EAM (force field) gives Al2Cu2Co [No. 139] a volume of 13.7 Å³ per atom.

In experiments on Y2Si2O7 (C2/m), the volume is 12.92 Å³/atom (280 K, diffraction). r2SCAN gives beta-yttrium disilicate [No. 12] a volume of 13.0 Å³ per atom.

PBEsol gives Pb3MgTe2SSe [No. 1] a volume of 28.0 Å³ per atom.

Experiment gives GaNb3 (Pm-3n) a volume of 17.21 Å³/atom (diffraction). r2SCAN predicts that A15 GaNb3 has a volume of 17.2 Å³ per atom.

r2SCAN predicts that ordered Hf0.5Zr1.5Pt2AlBi [No. 5] has a volume of 21.4 Å³ per atom.

r2SCAN+rVV10 gives NiZrGe [No. 186] a volume of 15.7 Å³ per atom.

MACE-MPA-0 (machine-learned potential) predicts that TaTi4Pt3 [Cmmm] (remark: doubtful: it relaxed to a cell whose proportions differ from the given one's by over 8%) has a volume of 16.1 Å³ per atom.

SevenNet-l3i5 (machine-learned potential) gives Cd4BeTe5 [No. 44] a volume of 33.4 Å³ per atom.

EAM (force field) predicts that Ni4Ta3 [No. 139] (remark: doubtful: it relaxed to a cell whose proportions differ from the given one's by over 8%) has a volume of 13.5 Å³ per atom.

PET-MAD-S 1.6 (machine-learned potential) predicts that zirconium ditelluride (ZrTe2) [No. 12] has a volume of 27.5 Å³ per atom.

MACE-MPA-0 (machine-learned potential) gives Cu2MgSe2 [No. 166] a volume of 18.4 Å³ per atom.

PET-OMAD-S (machine-learned potential) gives BaSrAg2Zn2 [P-3m1] a volume of 26.3 Å³ per atom.

In experiments on Al2BaGe2 (I4/mmm), the volume is 23.56 Å³/atom (diffraction). r2SCAN predicts that Al2BaGe2 [No. 139] (remark: doubtful: it relaxed to a cell whose proportions differ from the given one's by over 8%) has a volume of 23.7 Å³ per atom.

PBEsol gives Cu2Ba2SSe2 [No. 2] (remark: doubtful: it relaxed to a cell whose proportions differ from the given one's by over 8%) a volume of 23.7 Å³ per atom.

PET-MAD-S 1.6 (machine-learned potential) gives V3Mo3Si2 [R32] a volume of 13.6 Å³ per atom.

r2SCAN gives CuPbSrO2F2 [No. 63] a volume of 14.7 Å³ per atom.